{"compound": "BeHgZnS3", "space_group": "Imm2", "system": "-1.5% biaxial strain in the (100) plane", "method": "PBEsol", "remark": "without LO-TO splitting", "top optical phonon [cm-1]": 543}
{"compound": "orthorhombic BaLi3", "space_group": "Pmmm, orthorhombic", "method": "MS-PBEl", "density of states within about 0.2 eV of the Fermi level [states/eV per atom]": 0.684, "mean Fermi velocity [10⁵ m/s]": 4.006}
{"compound": "tetragonal LaFeNiSi2", "space_group": "I-4m2, tetragonal", "method": "HSE06", "elastic constant C33 [GPa]": 153.8, "elastic constant C44 [GPa]": 122.8, "Poisson's ratio (Hill average)": 0.200, "longitudinal speed of sound in a polycrystal [km/s]": 6.305, "transverse speed of sound in a polycrystal [km/s]": 3.860, "elastic Debye temperature [K]": 503.7}
{"compound": "tetragonal Ni3Zn", "space_group": "P4/mmm, tetragonal", "method": "LDA", "density of states within about 0.2 eV of the Fermi level [states/eV per atom]": 1.368, "mean Fermi velocity [10⁵ m/s]": 2.131, "spin polarisation near the Fermi level [%]": -53.51, "largest spin moment on one atom [μB]": 0.428}
{"compound": "TlGaCl2F4", "space_group": "C2/m", "method": "BLYP", "remark": "doubtful: the cell and its end members may not have kept one structure", "energy of mixing from TlGaF6 and TlGaCl6 in the R-3 structure [meV/atom]": 13.21}
{"compound": "rhombohedral Hg7SeTe6", "space_group": "R3m, rhombohedral", "method": "Stillinger-Weber (force field)", "bulk modulus [GPa]": 43}
{"compound": "hexagonal Ba2Rh", "space_group": "P63mc, hexagonal", "method": "r2SCAN", "resistivity times mean free path, ρλ (along c) [10⁻¹⁶ Ω m²]": 20.43}
{"compound": "Ga3PAsSb", "space_group": "Cm", "method": "r2SCAN", "volume [Å³/atom]": 23.7}
{"compound": "BiSbSe2Te", "space_group": "P21/m", "method": "HSE06+D3(BJ)", "remark": "without LO-TO splitting", "top optical phonon [cm-1]": 196, "experiment": "BiSbSe2Te (alloy, R-3m): highest zone-centre phonon 186.6 cm⁻¹ (5 K, Raman)"}
{"compound": "tetragonal Pt4Cu", "space_group": "I4/m, tetragonal", "method": "MS-PBEl", "volume [Å³/atom]": 14.3}
{"compound": "tetragonal WRhPtNi", "space_group": "I-4m2, tetragonal", "method": "HSE06", "density of states within about 0.2 eV of the Fermi level [states/eV per atom]": 0.373, "mean Fermi velocity [10⁵ m/s]": 6.253}
{"compound": "trigonal DyFe2O6", "space_group": "P-31m, trigonal", "method": "PBEsol", "energy of formation [eV/atom]": -1.92}
{"compound": "tetragonal MgNiO2", "space_group": "I41/amd, tetragonal", "system": "-1% biaxial strain in the (001) plane", "method": "MACE-MPA-0 (machine-learned potential)", "remark": "not the ground state", "energy relative to the unstrained cell [meV/atom]": 1.720, "mean in-plane stress, positive in tension [GPa]": -2.912}
{"compound": "rhombohedral ZnAlPTe", "space_group": "R3m, rhombohedral", "method": "LC-ωPBE", "calculated smallest direct gap [eV]": 6.729}
{"compound": "PbSiGe6", "space_group": "I-4", "method": "PBEsol", "volume [Å³/atom]": 24.3}
{"compound": "W6PtGa", "space_group": "Pm-3", "method": "LDA", "remark": "doubtful", "density of states within about 0.2 eV of the Fermi level [states/eV per atom]": 0.462}
{"compound": "monoclinic GaAl3PSb3", "space_group": "Cm, monoclinic", "method": "rMS-RPBEl", "volume [Å³/atom]": 27.5}
{"compound": "monoclinic ordered Sc2Se2.5S0.5", "space_group": "Pm, monoclinic", "method": "PBEsol", "lowest optical phonon at the zone centre (negative if imaginary) [cm⁻¹]": 64.22}
{"compound": "monoclinic WTiSiGe3", "space_group": "C2, monoclinic", "method": "PET-OMAD-S (machine-learned potential)", "energy of formation [eV/atom]": -0.31}
{"compound": "HfTa2Zr3N6", "space_group": "P-6m2", "system": "on the lattice of HfTa2Nb3N6", "method": "r2SCAN", "resistivity from phonons at 300 K (in the basal plane) [μΩ cm]": 43.22, "electron-phonon coupling constant λ": 0.531, "electrons' mean free path at 300 K [nm]": 4.712}
{"compound": "hexagonal Al3NP2", "space_group": "P63mc, hexagonal", "method": "PBEsol", "volume [Å³/atom]": 16.8}
{"compound": "rhombohedral boron nitride", "system": "+2% uniaxial strain along [11-20]", "method": "LDA", "energy relative to the unstrained cell [meV/atom]": 9.105, "uniaxial stress, positive in tension [GPa]": 16.93}
{"compound": "tetragonal Na2CdSnSe4", "space_group": "I-4, tetragonal", "system": "on the lattice of Na2CdSnS4", "method": "r2SCAN", "lowest optical phonon at the zone centre (negative if imaginary) [cm⁻¹]": 16.95, "mean electronic relative permittivity": 4.960, "long-wavelength refractive index (mean over directions)": 2.227, "birefringence (extraordinary less ordinary index)": 0.033}
{"compound": "tetragonal Y4Zr4Pb3Sb", "space_group": "I4mm, tetragonal", "method": "PET-MAD-S 1.6 (machine-learned potential)", "transverse speed of sound in a polycrystal [km/s]": 2.192, "elastic Debye temperature [K]": 242.6}